| crystal | space group | case | theory | remark | result | expt. |
|---|---|---|---|---|---|---|
| Al2GaAs3 | I-4m2 | (100) surface, 10.0 Å film | TPSS | doubtful: it includes the strain energy of another functional's geometry | surface energy 0.69 J m⁻² | - |
| orthorhombic Fe₂Ni | Immm, No. 71 | neutral N interstitial defect (Nᵢ), supercell size: 27 atoms, chemical potential limit: Fe-rich | r2SCAN | doubtful: it includes the strain energy of another functional's geometry | formation energy E_f 0.93 eV | - |
| trigonal As₃BGa₂(11-20) surface | P3m1, No. 156 | 7.7 Å thick layer | HSE06 | - | VBM depth below vacuum 5.40 eV | - |
| orthorhombic AsGa₂P(100) surface | Pmn2₁, No. 31 | 7.9 Å thick layer | HSE06@PBE | - | calculated VBM–CBM gap 1.71 eV | bulk AsGa2P (alloy, F-43m): band gap 2.0 eV (300 K) |
| CuCrS2 | R3m | (11-20) surface, 5.2 Å film | PBE | doubtful: it includes the strain energy of another functional's geometry | surface energy 0.63 J m⁻² | - |
| rhombohedral AlRu | R-3m, No. 166 | - | PET-MAD-S 1.6 (machine-learned potential) | - | volume 13.2 A^3/atom | AlRu (Pm-3m): volume 13.39 Å³/atom (diffraction) |
| CuS2 | Pa-3 | (001) surface, 5.7 Å film | LDA | - | electronic DOS in a window of about ±0.2 eV centered on the Fermi energy 0.808 states/eV per atom | - |
| rhombohedral CaSSrTe | R3m, No. 160 | - | PBE | - | cell length a 4.385 Å; lattice parameter c 21.72 Å; ρ_calc 3.957 g/cm³; nearest-neighbor distance averaged over all atoms 3.039 Å; shortest interatomic contact 2.975 Å | - |
| tetragonal KLaO₆Ti₂ | P4/mmm, No. 123 | N dopant on an O site (NO) (site 2 of 3), 16.7% N substitution | LDA | doubtful | max. atomic spin moment ms 0.450 μ_B | - |
| tetragonal Co₃Ni | P4/mmm, No. 123 | - | MACE-MPA-0 (machine-learned potential) | - | compression modulus 213 GPa | - |
| monoclinic MgO₃Si | C2/m, No. 12 | - | PBE | - | avg. distance from Si to its 6 NNs 1.840 Å | - |
| lonsdaleite Ge(11-20) surface | - | H-passivated thin film, t = 6.0 Å | HSEsol | - | calculated Eg (direct) 2.997 eV | - |